Simulation summary

Sr2Cr5C4 in C2/m was studied in PBE, where its magnetic moment equals 0.00 μB per atom. CoPd in P6̄m2 was studied in PBE+D2, where its magnetic moment equals 1.08 μB per atom. Measurements on CoPd (alloy, Fm-3m) find a saturation moment per atom of 1.165 μB (magnetic induction). Hf₂MoO₈Ti in P4̄2m was studied in PBEsol (remark: doubtful), where its magnetic moment equals 0.17 μB per atom. Within PBEsol, Nb₂O₈VW in Pm (-1.5% strain applied along the [100] axis) (remark: doubtful) is found to have a magnetic moment of 0.14 μB per atom. CuFe₅Rh₄ in P4/m was studied in PBEsol, where its magnetic moment equals 1.95 μB per atom. Within PBE, MnFeNi2 in P4/mmm (-3% biaxial strain in the (001) plane, other dimensions held) is found to have a magnetic moment of 0.00 μB per atom. NaMn2InTe4 in I-42m was studied in optB88-vdW, where its magnetic moment equals 0.00 μB per atom. Within PBEsol, alpha-Cr₂O₃ (remark: not the ground state) is found to have a magnetic moment of 1.20 μB per atom.